SevenNet-l3i5 (machine-learned potential) predicts that Ti2N2O [Cmc21, #36] (under biaxial strain of -1.5% in the (010) plane) has an atomic volume of 17 Å^3/atom.
DFT (PBEsol) predicts that MgNiCr4O8 [F-43m, #216] (under biaxial strain of +2.4% in the (111) plane) (remark: doubtful: a reported test of magnetic order or of stability may not show what is said of it) has a maximum spin magnetic moment on a single atom of 2.345 Bohr magnetons.
AM05 gives Co6GeSi5 [Pmm2] (remark: doubtful: it includes the strain energy of another functional's geometry) a formation enthalpy of -0.5 eV atom⁻¹.
DFT (PBE) gives ZrSi4C5 [R3m] (on the lattice of GeSi4C5) (remark: doubtful) an average high-frequency dielectric constant of 11.36.
DFT (PBE) predicts that LiMn2Te4 [Fd-3m] (no spin) has an atomic volume of 24 Å^3/atom.
vdW-DF-cx predicts that Ba2TiNbO6 [P4/mmm, #123] (under uniaxial strain of -1% in the [100] direction) has a DOS(EF) of 0.197 states/eV per atom, an elastic strain energy of 1.202 meV/atom and a uniaxial tensile stress (negative in compression) of -2.954 GPa.
LDA (VWN) predicts that BaAl2HfO6 [P4/mmm, #123] has a hole effective mass (harmonic mean over directions) of 1.959 m₀.
DFT (PBEsol) gives Ti2CN [P3m1, #156] (under uniaxial strain of +2.4% in the [0001] direction) a mean density of states in a window of roughly ±0.4 eV centred on EF of 0.320 states/eV per atom.
PET-OMat-S (machine-learned potential) gives BaPSe3 [P21/c, #14] (under uniaxial strain of +0.8% in the [001] direction) an elastic strain energy of 0.244 meV/atom and a uniaxial tensile stress (negative in compression) of 0.333 GPa.
MACE-MPA-0 (machine-learned potential) gives Pd2Co3 [R-3m, #166] a lowest zone-centre optic mode frequency (negative when imaginary) of 68.97 cm-1.
PET-OMat-S (machine-learned potential) gives β-PbO2 [P42/mnm] (+1.6% uniaxial strain along [110], other dimensions held) (remark: without LO-TO splitting) a highest phonon wavenumber at q = 0 (without LO–TO splitting) of 558 cm-1. Experimentally, unstrained PbO2 (P42/mnm) has a highest zone-centre phonon of 653 cm⁻¹ (Raman).
DFT (r2SCAN) gives cubic SrHfO3 (remark: without LO-TO splitting) a highest phonon wavenumber at q = 0 (without LO–TO splitting) of 594 cm-1.
PBE+D3(BJ) predicts that 3R-MoSSe (ε = +3% along [11-20], all other strain components zero) has a lowest zone-centre optic mode frequency (negative when imaginary) of 202.1 cm-1.
rev-vdW-DF2 gives zinc-blende InP [F-43m] (+2% biaxial strain in the (001) plane) (remark: without LO-TO splitting) a highest phonon wavenumber at q = 0 (without LO–TO splitting) of 283 cm-1. As measured, unstrained InP (zinc blende (B3), F-43m) has a highest zone-centre phonon of 306.9 cm⁻¹ (confocal micro-Raman).
GLLB-SC gives NaBiSn2O6 [P4mm, #99] a conduction-band effective mass of 0.33 m₀.
PET-OMat-S (machine-learned potential) gives Co2VSi6 [P-3m1, #164] a lowest zone-centre optic mode frequency (negative when imaginary) of 120.8 cm-1.
DFT (r2SCAN) predicts that chalcopyrite MgSnAs2 has a ρ_calc of 4.402 g/cm^3, a mean distance to the closest neighbouring atom of 2.617 angstrom, a cell length a of 6.087 angstrom, a lattice constant c of 11.93 angstrom and an average distance from the Sn site to its 4 nearest neighbors of 2.619 angstrom.
DFT (r2SCAN) predicts that rutile-type ZrO2 (remark: doubtful) has a conduction-band effective mass of 0.82 m₀.
HSE06@PBE predicts that ordered Ga0.875Al0.125P [P3m1, #156] (-3% biaxial strain in (0001), no Poisson relaxation) has a computed energy band gap of 2.0 eV.
MACE-MPA-0 (machine-learned potential) predicts that ordered Ge0.75Si0.25O2 [R-3, #148] (under uniaxial strain of -0.8% in the [1-100] direction) has an atomic volume of 9 Å^3/atom.
DFT (PBEsol) predicts that WVSi2 [Pmc21] has a magnetic moment of 0.2 μB/atom.
PET-OMat-S (machine-learned potential) gives ZrSiO4 [I41/amd, #141] (+1.5% biaxial strain in (001), no Poisson relaxation) an elastic strain energy of 6.355 meV/atom and an average in-plane stress (σxx + σyy)/2 (tensile > 0) of 5.766 GPa.
LAK gives Nb2Ge3C5 [R3m, #160] a mean density of states in a window of roughly ±0.2 eV centred on EF of 0.325 states/eV per atom.
rev-vdW-DF2 gives WMo3Se2Te6 [Cm] a cell length a of 28.41 angstrom, a unit cell dimension b of 3.477 angstrom, a lattice constant c of 6.015 angstrom, a ρ_calc of 7.954 g/cm^3, a mean distance to the closest neighbouring atom of 2.639 angstrom and a conventional-cell β of 101.4 degrees.